Computed values

We ran DFT (r2SCAN) on monoclinic AgMgGaTe3 (space group Cc) and found that its volume is 32 Å3/atom.
When Ba4P2O (space group I4/mmm) is calculated with DFT (r2SCAN), the volume is 32 Å3/atom.
We ran DFT (r2SCAN) on a (100)-oriented monoclinic SrZnSn2 surface (space group P2_1/m) and found that its work function φ is 3.2 eV.
We ran a photovoltaic cell's simulation (drift-diffusion from r²SCAN+rVV10 and HSE06, with an input set by hand) on RhSbAs (space group P21/c) (light: sun, lifetime: 1, gap: HSE06, bands: semilocal, shift: 0.16) (remark: with an input set by hand) and found that its power conversion efficiency (PCE) under sunlight is 2.49 %, its V_oc under sunlight is 0.14 V, its short-circuit photocurrent normalised to incident solar power is 409 mA/W and its FF under sunlight is 44 %.
We ran hybrid DFT (HSE06) on monoclinic NaSbI4 (space group P2/c) and found that its calculated energy gap is 2.7 eV.
When a (110)-oriented mullite-type Bi2Fe4O9 surface is calculated with r²SCAN+U, the surface energy per unit area is 1.0 J/m2.
When hexagonal TiCrAs (space group P-62m) is calculated with DFT (r2SCAN), the volume is 15 Å3/atom.
We ran diffusion Monte Carlo on cohesion (with LDA's fixed nodes) on triclinic CsCO2N4 (space group P-1) and found that its DMC atomization energy per atom is 4.16 eV atom⁻¹.
We ran r²SCAN+rVV10 on orthorhombic La2SnSe5 (space group Pbam) and found that its B_0 is 71 GPa.
When Bi2CdO5 (space group Pbca) is calculated with DFT (r2SCAN), the volume is 15 Å3/atom.
We ran evGW0 from r²SCAN on β-MgMoO4 and found that its evGW0 direct band gap is 6.95 eV. Experimentally, MgMoO4 (C2/m) has a band gap of 4.97 eV (single crystal, optical absorption edge).
We ran PBEsol+DMFT at 600 K with J = 0 eV and a fixed double counting on cubic Mn3Co8Si5 (space group Pm-3m) (j: 0.0, double counting: fixed, bands: pbesol, kelvin: 600) and found that its smaller of the magnetic-ion shares of the valence and conduction band edge states in DMFT, taken as 0 when no gap exists or a wide band sets it is 0.00 %.
When tetragonal InSbS4 (space group I-4) is calculated with AFQMC on cohesion (against r²SCAN), the AFQMC correction to the cohesive energy is 0.10 eV atom⁻¹.
We ran r²SCAN+rVV10 on a (010)-oriented monoclinic CuMgInTe3 surface (space group Cm) and found that its VBM depth below vacuum is 5.1 eV.
We ran hybrid DFT (HSE06) on rhombohedral Sb2SiTe4 (space group R-3m) and found that its calculated energy gap is 0.4 eV.
When triclinic Cu7V6O19 (space group P-1) is calculated with r²SCAN+U+rVV10, the E_f is -1.7 eV atom⁻¹.